DFT (PBE) run on zinc-blende CdSe [F4̄3m, no. 216], on the lattice of CdS (remark: doubtful) finished: mean electronic relative permittivity = 7.747 [measured: unstrained CdSe (wurtzite, P63mc): electronic permittivity 6.35]
r2SCAN meta-GGA run on SnGeC₄ [P3m1, no. 156] (remark: doubtful: the cell is unstable against strain in DFT) finished: elastic constant C11 = 38.77 GPa, elastic constant C12 = 370.6 GPa, elastic constant C13 = 70.55 GPa, elastic constant C33 = 512.0 GPa, elastic constant C44 = 75.65 GPa
DFT (PBE) run on In₂ZnSiO₆ [P6̄m2, no. 187] finished: formation energy = -1.63 eV/atom
RPBE run on rutile GeO₂ [P4₂/mnm, no. 136], -1% biaxial strain in the (001) plane finished: hole mass (harmonic mean over directions) = 1.363 m_e, energy relative to the unstrained cell = 1.690 meV/atom, mean in-plane stress, positive in tension = -2.634 GPa
revPBE run on WTiC₂ [P4/mmm, no. 123] finished: elastic Debye temperature = 692.4 K
r2SCAN meta-GGA run on PtTaSi [F4̄3m, no. 216], at 16 GPa finished: density of states within about 0.2 eV of the Fermi level = 1.089 states/eV per atom, mean Fermi velocity = 2.857 10⁵ m/s
DFT (PBEsol) run on RhRu₃ [P6̄m2, no. 187] finished: volume = 13.4 Å³/atom
PET-OMAD-S (machine-learned potential) run on P2Se3, sheet, +2% uniaxial strain in its plane, at right angles to a shortest lattice vector finished: energy relative to the unstrained cell = 1.960 meV/atom, uniaxial stress, positive in tension = 0.676 N/m
DFT-LDA run on TaRe [Cmmm], +1% uniaxial strain along [010] finished: density of states within about 0.2 eV of the Fermi level = 0.525 states/eV per atom, mean Fermi velocity = 7.061 10⁵ m/s, energy relative to the unstrained cell = 1.646 meV/atom, uniaxial stress, positive in tension = 3.223 GPa
DFT (PBEsol) run on NbTa₂N₃ [P3m1, no. 156] finished: density of states within about 0.4 eV of the Fermi level = 0.289 states/eV per atom
LDA (VWN) run on Co₅Ir [C2/m, no. 12], +1.5% uniaxial strain along [100] finished: magnetic moment = 1.24 μB/atom
SevenNet-0 (machine-learned potential) run on LuAgO₂ [I4₁/amd, no. 141] finished: volume = 13.8 Å³/atom
PET-MAD-S 1.6 (machine-learned potential) run on rock-salt InAs [Fm3̄m, no. 225] (remark: without LO-TO splitting) finished: highest zone-center phonon = 105 cm-1 [measured: InAs (F-43m): highest zone-centre phonon 214.8 cm⁻¹]
DFT (PBE) run on Zr₂CaBaO₆ [Fm3̄m, no. 225] finished: mean distance to the nearest neighbour = 2.267 Å, lattice constant a = 8.374 Å, mean distance from the Zr site to its 6 nearest neighbours = 2.094 Å
rev-vdW-DF2 run on AlB₂P₃ [Cmcm, no. 63] finished: volume = 17.6 Å³/atom
DFT (PBE) run on SiGe [P-6m2] finished: elastic constant C33 = 177.5 GPa, elastic constant C44 = 43.55 GPa
RPBE run on CoFeO₄, 2D sheet, +2% biaxial strain in its plane finished: magnetic moment = 0.46 μB/atom
PBE+D3(BJ) run on W₄Se₅Te₃ [Cm, no. 8], +2.4% biaxial strain in the (100) plane finished: volume = 22.4 Å³/atom
DFT (PBEsol) run on RbCaI3 [Pnma] finished: formation energy = -1.78 eV/atom
PET-MAD-S 1.6 (machine-learned potential) run on HfBaNCl [R3m, no. 160] finished: formation energy = -1.47 eV/atom
HSE06@PBE run on AlSe, 2D sheet, +1.5% uniaxial strain along a shortest lattice vector finished: calculated smallest direct gap = 3.135 eV
DFT-LDA run on ferroelectric TaLiO₃ [R3c, no. 161], +1% uniaxial strain along [11-20] finished: electron effective mass = 0.91 m_e
PBE+D3(BJ) run on Sn₂RbCsCl₆ [P4/mmm, no. 123] finished: calculated band gap = 0.63 eV
DFT (PBEsol) run on PtP₂ [Pa3̄, no. 205], on the lattice of PtAs2 finished: bulk modulus = 84 GPa
DFT (PBE) run on CoGe [Pm3̄m, no. 221] finished: bulk modulus = 154 GPa
Stillinger-Weber (force field) run on WSe₂, 2D sheet, +1% biaxial strain in its plane finished: energy relative to the unstrained cell = 2.966 meV/atom, mean in-plane stress, positive in tension = 1.493 N/m
r2SCAN meta-GGA run on Ge₃Sn [P6̄m2, no. 187] (remark: without LO-TO splitting) finished: highest zone-center phonon = 279 cm-1
DFT (PBEsol) run on TiSiC₂ [R3m, no. 160] (remark: without LO-TO splitting) finished: highest zone-center phonon = 753 cm-1
DFT (PBEsol) run on Ba2HfPbO6 [P4/mmm], +0.75% biaxial strain in the (001) plane (remark: doubtful) finished: hole mass (harmonic mean over directions) = 0.839 m_e
DFT (PBE) run on AlGaP₂ [P4̄m2, no. 115] finished: elastic Debye temperature = 472.6 K
r²SCAN+rVV10 run on PbMgSSe [R3m] finished: volume = 27.1 Å³/atom
r2SCAN meta-GGA run on rock-salt HfN [Fm3̄m, no. 225] (remark: without LO-TO splitting) finished: highest zone-center phonon = 500 cm-1